Calculations on Ra2 Se4 U1 (space group Pbam) with r2SCAN+rVV10 yield a volume of 34.8 Å³/atom.

Calculations on Dy2 Rb3 Se6 Sm1 (space group C2/m) with r2SCAN+rVV10 yield a volume of 30.4 Å³/atom.

Calculations on F6 Re1 Sr1 (space group Fm3̄m) with r2SCAN meta-GGA yield a volume of 20.8 Å³/atom.

With r2SCAN meta-GGA, we obtain for perovskite-type copper(II) tantalate (space group Pmmm) a volume of 11.8 Å³/atom.

With r2SCAN meta-GGA, we obtain for Al3 Au1 Zr2 (space group R3̄m) a volume of 17.7 Å³/atom.

With r2SCAN meta-GGA, we obtain for Bi2 Cd1 O6 Tc1 (space group R3) a volume of 14.0 Å³/atom.

In experiments on C8H16HgMnN12S8 (I-4), the volume is 13.79 Å³/atom (293 K, diffraction). Calculations on C₈H₁₆HgMnN₁₂S₈ (space group I4̄) with r2SCAN+rVV10 yield a volume of 13.1 Å³/atom.

Calculations on Fe1 Rh4 Si1 Zn2 (space group P4/mmm) with r2SCAN meta-GGA yield a volume of 13.0 Å³/atom.

With r2SCAN meta-GGA, we obtain for Cr4 Ga3 N3 V2 (space group C2/c) a volume of 11.8 Å³/atom.

With r2SCAN meta-GGA, we obtain for Ga2 In7 Sr3 (space group Cmmm) a volume of 27.9 Å³/atom.

Calculations on LaB2O4F (space group Pbca) with r2SCAN meta-GGA yield a volume of 12.0 Å³/atom.

Calculations on Mg1 O10 P2 V2 (space group P1) with r2SCAN+U yield a volume of 11.3 Å³/atom.

Calculations on MgTi2Co2Ir2Al (space group P-4m2) with r2SCAN meta-GGA yield a volume of 13.7 Å³/atom.

With r2SCAN meta-GGA, we obtain for Y3ZrIr8 (space group R3m) a volume of 17.6 Å³/atom.

Calculations on Ni1 Pd2 Pt2 (space group I4/mmm) with r2SCAN meta-GGA yield a volume of 14.3 Å³/atom.

Calculations on Ac2 Cr1 Mg1 O6 (space group P2₁/c) with r2SCAN+U yield a volume of 12.3 Å³/atom.

With r2SCAN meta-GGA, we obtain for C1 Hf1 Ti1 Zn1 (space group R3m) a volume of 14.8 Å³/atom.

Calculations on Cu1 Ti1 Zr1 (space group P4/mmm) with r2SCAN meta-GGA yield a volume of 17.2 Å³/atom.

Experiment gives CuSiO3·H2O (R-3) a volume of 9.99 Å³/atom (diffraction). Calculations on CuSiO3·H2O (space group R-3) with r2SCAN+U yield a volume of 9.9 Å³/atom.

When (NH3OH)2SiF6·2H2O (C2/c) is measured, the volume is 8.07 Å³/atom (diffraction). With r2SCAN+rVV10, we obtain for (NH₃OH)₂SiF₆·2H₂O (space group C2/c) a volume of 7.6 Å³/atom.

Calculations on Au2 In3 Rh1 Y3 (space group P6̄2m) with r2SCAN meta-GGA yield a volume of 22.2 Å³/atom.

Calculations on Cu1 O10 Te2 V2 (space group P1̄) with r2SCAN+U yield a volume of 11.9 Å³/atom.

Experimentally, H1 K1 Mn2 O9 P2 (P21/m) has a volume of 12.00 Å³/atom (diffraction). Calculations on H1 K1 Mn2 O9 P2 (space group P2₁/m) with r2SCAN+U yield a volume of 12.2 Å³/atom.

Calculations on Mn2 Zn1 (space group Cmcm) with r2SCAN meta-GGA yield a volume of 14.3 Å³/atom.

With r2SCAN meta-GGA, we obtain for Al2 S2 Se2 Zn1 (space group Pm) a volume of 23.1 Å³/atom.

Calculations on Au1 Ba6 In1 (space group R3̄) with r2SCAN meta-GGA yield a volume of 57.9 Å³/atom.

With r2SCAN meta-GGA, we obtain for F6 In1 Rb1 Zr1 (space group P3̄1c) a volume of 18.4 Å³/atom.

With r2SCAN meta-GGA, we obtain for BaSrSi4O4N4 (space group P1) a volume of 13.4 Å³/atom.

With r2SCAN meta-GGA, we obtain for F9 Hg1 Pd2 Rb3 (space group P3̄m1) a volume of 16.8 Å³/atom.

Calculations on TlCeO(PO4) (space group C2/c) with r2SCAN meta-GGA yield a volume of 16.1 Å³/atom.

Calculations on Al7 Ba2 Zn1 (space group P4̄m2) with r2SCAN meta-GGA yield a volume of 23.4 Å³/atom.

Calculations on Cu2ZnSbS4 (space group I-42m) with r2SCAN meta-GGA yield a volume of 20.4 Å³/atom.